DFT results

Q: What does rev-vdW-DF2 give for SnGe3SSe3 (space group Pm)?
A: The V/N is 23.8 Å³/atom.

Task: estimate the r2SCAN result for SnGe2 (space group Pnnm).
Answer: V/N 23.4 Å³/atom

Task: estimate the CHGNet 0.3.0 (machine-learned potential) result for NbWIr6 (space group P-6m2) (+1% uniaxial strain along [0001]).
Answer: V/N 15.0 Å³/atom

Task: estimate the SevenNet-0 (machine-learned potential) result for NiFe2NO (space group I4mm) (-0.8% biaxial strain in the (100) plane).
Answer: V/N 9.5 Å³/atom

Task: estimate the PBEsol result for alpha-elemental tantalum.
Answer: V/N 17.7 Å³/atom
When Ta (Im-3m) is measured, the volume is 18.01 Å³/atom (diffraction).

Task: estimate the revPBE result for β-RuNb.
Answer: V/N 16.2 Å³/atom
Experiment gives RuNb (Pm-3m) a volume of 16.14 Å³/atom (diffraction).

Q: What does PBE give for Ni9Nd2B6 (space group P6/mmm)?
A: The V/N is 11.7 Å³/atom.

Task: estimate the PBEsol result for wurtzite magnesium monosulfide (started as wurtzite).
Answer: V/N 22.5 Å³/atom
In the lab, MgS (Fm-3m) shows a volume of 17.61 Å³/atom (diffraction).

Task: estimate the MACE-MPA-0 (machine-learned potential) result for SnTiPb2O6 (space group Pmm2) (-0.75% biaxial strain in the (100) plane).
Answer: V/N 13.6 Å³/atom

Q: What does r2SCAN give for ThRu2 (space group Fd-3m)?
A: The V/N is 18.5 Å³/atom.
As measured, ThRu2 (Fd-3m) has a volume of 18.67 Å³/atom (diffraction).

Task: estimate the r2SCAN result for MgGeO3 (space group Cm).
Answer: V/N 10.7 Å³/atom
In the lab, MgGeO3 (C2/c) shows a volume of 10.88 Å³/atom (293 K, diffraction).

Q: What does MACE-MPA-0+D3(BJ) (machine-learned potential) give for ordered ZnS0.5Se0.5 (space group I-42m)?
A: The V/N is 21.1 Å³/atom.

Task: estimate the LDA result for ordered InSe0.5S0.5 (space group R3m).
Answer: V/N 26.1 Å³/atom

Task: estimate the r2SCAN+D3(BJ) result for Bi6Se2Te7 (space group C2/m).
Answer: V/N 33.8 Å³/atom

Q: What does PBE give for LaBaLiTeO6 (space group F-43m)?
A: The V/N is 13.1 Å³/atom.

Task: estimate the CHGNet 0.3.0 (machine-learned potential) result for IrPt (space group R-3m).
Answer: V/N 15.1 Å³/atom

Task: estimate the rigid-ion Morse (force field) result for TiZrBa2O6 (space group Pmm2) (-0.8% uniaxial strain along [100]) (remark: doubtful).
Answer: V/N 13.8 Å³/atom

Task: estimate the AM05 result for Al2Cu2Pt (space group R3m).
Answer: V/N 13.6 Å³/atom

Q: What does PBEsol give for dilithium peroxide (LiO) (space group P42/mmc)?
A: The V/N is 10.4 Å³/atom.
Experiment gives LiO (P63/mmc) a volume of 8.47 Å³/atom (diffraction).

Q: What does PBE+D3(BJ) give for HgCdBr2I2 (space group P-4m2) (-3% biaxial strain in the (001) plane)?
A: The V/N is 36.0 Å³/atom.

Task: estimate the PBE result for NbTi7 (space group Im-3m).
Answer: V/N 17.2 Å³/atom

Task: estimate the PET-OMAD-S (machine-learned potential) result for ordered Hf0.6Zr0.4N (space group R-3m) (+1% uniaxial strain along [1-100]).
Answer: V/N 11.6 Å³/atom

Q: What does SevenNet-l3i5 (machine-learned potential) give for In9ScLa2 (space group P-3m1)?
A: The V/N is 26.2 Å³/atom.

Q: What does GFN1-xTB (tight binding) give for In4NPAs2 (space group R3m)?
A: The V/N is 24.6 Å³/atom.